{"formula": "M'-type lutetium tantalate", "xc": "DFT (r2SCAN)", "density ρ [g/cm³]": 9.77, "E_coh per atom [eV atom⁻¹]": 7.47, "experimental value": "LuTaO4 (phase not stated): density = 9.75 g/cm³"}
{"formula": "molybdenum pentoxide", "sg": "P2_1/m, no. 11", "xc": "r2SCAN+U", "highest magnetic moment on any atom [μB]": 1.50, "saturation magnetisation μ_0M_s [T]": 0.00, "energy of the lowest non-ferromagnetic order relative to the ferromagnetic state [meV per magnetic atom]": -9}
{"formula": "LiMgAlAs2", "sg": "P3m1, no. 156", "xc": "DFT-PBE", "ΔE_f [eV atom⁻¹]": -0.6}
{"formula": "HfMo3Mn3", "sg": "P-6m2, no. 187", "xc": "r2SCAN+rVV10", "magnetic moment [μB/atom]": 0.0}
{"formula": "Nb9Ru4Os3", "sg": "Pm-3m", "xc": "DFT-PBE", "bulk elastic modulus [GPa]": 238}
{"formula": "ZrCo3B2", "sg": "P6/mmm, no. 191", "case": "no spin", "xc": "DFT (r2SCAN)", "shear modulus [GPa]": 153, "elastic modulus (E) [GPa]": 386}
{"formula": "CH3NCl5", "sg": "P-3m1, no. 164", "xc": "r2SCAN+D4", "ΔE_f [eV atom⁻¹]": -0.3}
{"formula": "hexagonal-diamond germanium", "xc": "r2SCAN+rVV10", "ΔE_f [eV atom⁻¹]": 0.0}
{"formula": "LiCaBe2Si2", "sg": "P-3m1, no. 164", "xc": "DFT (r2SCAN)", "atomic volume [Å³ per atom]": 15}
{"formula": "CaBe(CO3)2", "sg": "P-4, no. 81", "xc": "DFT (r2SCAN)", "calculated lowest direct bandgap [eV]": 6.15}
{"formula": "half-Heusler NbCoSb", "xc": "DFT-PBE", "density ρ [g/cm³]": 8.53, "energy above the lowest-energy combination of other phases [meV atom⁻¹]": 27, "E_coh per atom [eV atom⁻¹]": 5.11, "DOS at the Fermi level [per eV per atom]": 1.48, "experimental value": "density = 8.853 g/cm³ (half-Heusler, polycrystal, from lattice constant, hot pressed at 1000 C, X-ray density)"}
{"formula": "TlYbCl3", "sg": "Pnma", "xc": "r2SCAN+rVV10", "atomic volume [Å³ per atom]": 28}
{"formula": "Cs4CoS2I2", "sg": "Immm", "xc": "r2SCAN+rVV10", "ΔE_f [eV atom⁻¹]": -1.3}
{"formula": "BeSb2", "sg": "P-3m1, no. 164", "xc": "DFT (r2SCAN)", "ΔE_f [eV atom⁻¹]": 0.1}
{"formula": "(NH4)2B4O7·H2O", "sg": "Cc", "xc": "r2SCAN+rVV10", "magnetic moment [μB/atom]": 0.0}
{"formula": "RbBaBr3", "sg": "Pnma, no. 62", "xc": "hybrid DFT (HSE06)", "calculated bandgap [eV]": 5.6}
{"formula": "LiTlPo", "sg": "R-3m, no. 166", "xc": "r2SCAN+rVV10", "shear modulus [GPa]": 8, "elastic modulus (E) [GPa]": 22}
{"formula": "Y3Sc2Al3O12", "sg": "Ia-3d", "xc": "DFT (r2SCAN)", "magnetic moment [μB/atom]": 0.0}
{"formula": "silica", "sg": "P-42_1m, no. 113", "xc": "DFT (r2SCAN)", "calculated lowest direct bandgap [eV]": 6.43, "experimental value": "SiO2 (P42/mnm): optical gap = 8.75 eV (single crystal, 290 K, optical absorption threshold)"}
{"formula": "AlSeCl", "sg": "Pca2_1, no. 29", "xc": "r2SCAN+rVV10", "magnetic moment [μB/atom]": 0.0}
{"formula": "TlBa2NbO6", "sg": "R-3", "xc": "an optimally tuned hybrid (PBE-based)", "tuned SR EXX fraction [%]": 20.5, "⟨r²⟩ − ⟨r⟩² of the Wannier function used for tuning [Å²]": 1.59}
{"formula": "Cs5BiO5", "sg": "P1, no. 1", "case": "no spin", "xc": "DFT (r2SCAN)", "density ρ [g/cm³]": 5.56, "E_coh per atom [eV atom⁻¹]": 3.16}
{"formula": "Mg2PtBr2", "sg": "P-3m1", "xc": "r2SCAN+rVV10", "magnetic moment [μB/atom]": 0.0}
{"formula": "LiSi2BO6", "sg": "I-4, no. 82", "xc": "DFT (r2SCAN)", "atomic volume [Å³ per atom]": 10, "experimental value": "LiSi2BO6 (P21): volume = 11.12 Å³/atom (diffraction)"}